Computed values

- zirconium trichloride (ZrCl$_3$) [C2/m]: HSE06 theoretical band gap 1.18 eV
- H3 Na3 O2 [C2]: GW (G₀W₀@r2SCAN) theoretical band gap 7.67 eV
- L12 MgAg$_3$: PBE theoretical band gap 0.00 eV
- K22 O21 Si10 [P1]: r²SCAN theoretical band gap 1.87 eV
- B1 Cl3 F4 Sn2 [P31m]: HSE06 theoretical band gap 3.54 eV
- HgF$_2$·H$_2$O [Cm]: r2SCAN+rVV10 theoretical band gap 2.22 eV
- Ge1 O4 Pb1 Zn1 [Cc]: HSE06 theoretical band gap 4.80 eV
- Mo1 Pa3 [Fm-3m]: r²SCAN theoretical band gap 0.00 eV
- BeNH [P4/nmm], start: r²SCAN: GW (G₀W₀@r2SCAN) theoretical band gap 5.94 eV
- Ge2ClF3 [C2221]: HSE06 theoretical band gap 4.53 eV
- F1 O1 P1 Y2 [P-3m1]: HSE06 theoretical band gap 2.54 eV
- H4 Ta1 Ti1 [I4$_1$/amd]: r²SCAN theoretical band gap 0.00 eV
- La1 P2 Tc2 [I4/mmm]: r²SCAN theoretical band gap 0.00 eV
- Bi2 S5 Sn2 [P-3m1]: HSE06 theoretical band gap 0.74 eV
- MoAs2Te2 [P3m1]: HSE06 theoretical band gap 1.49 eV
- Co1 Ge6 Ho2 [Amm2]: r²SCAN (remark: 4f levels left out) theoretical band gap 0.00 eV
- Cl8 Li3 Na1 Zn2 [P1]: DD-r2SCANH with spin-orbit coupling theoretical band gap 8.48 eV
- Ac2 Ba1 O5 Pt1 [C2/m]: r²SCAN theoretical band gap 0.59 eV
- Pb3 Sb2 Te6 [C2/m]: HSE06 theoretical band gap 1.06 eV
- rubidium hexatitanate (Rb$_2$Ti$_6$O$_{13}$) [C2/m]: HSE06 theoretical band gap 4.41 eV
- Sc3OsC4 [Immm]: r²SCAN theoretical band gap 0.00 eV
- ZrSnN2 [R3m]: HSE06 theoretical band gap 1.67 eV
- Cl3 In1 Pb1 [R3c]: HSE06 theoretical band gap 3.27 eV
- defect stannite zinc gallium selenide: HSE06 theoretical band gap 2.09 eV [experiment: band gap 2.44 eV (defective stannite, single crystal, 0 K, temperature-dependent optical absorption)]